First-principles data

As measured, YN (Fm-3m) has a volume of 14.65 Å³/atom (diffraction).
Task: estimate the PET-OMat-S (machine-learned potential) result for rock-salt yttrium(III) nitride.
Answer: volume 14.7 Å^3/atom

Task: estimate the HSE result for BaSrHfPbO6 in Pmmm, no. 47 (same cell size and shape as BaSrHfTiO6).
Answer: calculated energy gap 3.94 eV

Task: estimate the r²SCAN result for Zr2Fe3Ge in P6_3/mmc, no. 194 ((0001)-layered antiferromagnetic order) (remark: doubtful: it includes the strain energy of another functional's geometry).
Answer: relative energy vs. the run started from ferromagnetic order 14.53 meV per Fe atom

Q: What does GGA-PBE give for HfSn3O8 in Cmmm, no. 65 ((001) in-plane biaxial strain of -1.5%)?
A: The lowest optical phonon frequency at Γ (imaginary shown as negative) is 92.18 cm-1, the average high-frequency dielectric constant is 4.559 and the direction-averaged n(0) is 2.135.

Task: estimate the GGA-PBEsol result for ordered Sc0.5In0.5N in P3m1, no. 156.
Answer: volumetric mass density 5.273 g/cm³, average nearest-neighbor distance ⟨dNN⟩ 2.111 Å, lattice parameter a 3.535 Å, c-axis length 5.463 Å and average distance from the In site to its 4 nearest neighbors 2.157 Å

Task: estimate the LDA result for PbFe2O4 in Cc, no. 9.
Answer: magnetization M 0.00 μB/atom

Task: estimate the GGA-PBEsol result for ordered Cd0.5Zn2.5Sb2 in P-42m, no. 111.
Answer: volume 25.3 Å^3/atom

Measurements on SiC (cubic, F-43m) find a smallest direct gap of 6.0 eV (300 K).
Q: What does GGA-PBEsol give for 6H-carborundum (P63mc (form 1) before relaxation)?
A: The calculated lowest direct bandgap is 3.015 eV.

Q: What does SevenNet-0 (machine-learned potential) give for Ga4P2AsSb in Amm2 (-3% uniaxial strain along [100])?
A: The energy relative to the unstrained structure is 4.539 meV atom⁻¹ and the σ_uniaxial (tensile > 0) is -2.067 GPa.

Task: estimate the GGA-PBE result for chalcopyrite copper gallium ditelluride ((001) in-plane biaxial strain of +1.6%).
Answer: energy relative to the unstrained structure 2.997 meV atom⁻¹ and avg. in-plane stress (+ = tension) 1.030 GPa

Q: What does LDA give for Nb4Ge3C in P-43m, no. 215?
A: The mean density of states in a window of roughly ±0.2 eV centred on EF is 0.764 states/eV per atom.

Q: What does PBE+D3(BJ) give for Na2AgSn in P6_3/mmc, no. 194?
A: The volume is 25.3 Å^3/atom.

Task: estimate the SevenNet-0 (machine-learned potential) result for Mg2ZrTiO6 in P4/mmm, no. 123.
Answer: bulk modulus B 175 GPa

Q: What does r²SCAN give for TaNb2C3 in I4/mmm, no. 139?
A: The ΔHf is -0.71 eV/atom.

Task: estimate the SCAN result for BiSb (bismuth antimonide) in R3m, no. 160 (remark: without LO-TO splitting).
Answer: ω_max(Γ) 115 cm-1

Q: What does MS2 give for Fe2Co3Ni3 in P-4m2, no. 115 (remark: doubtful: it includes the strain energy of another functional's geometry)?
A: The ΔHf is -0.10 eV/atom.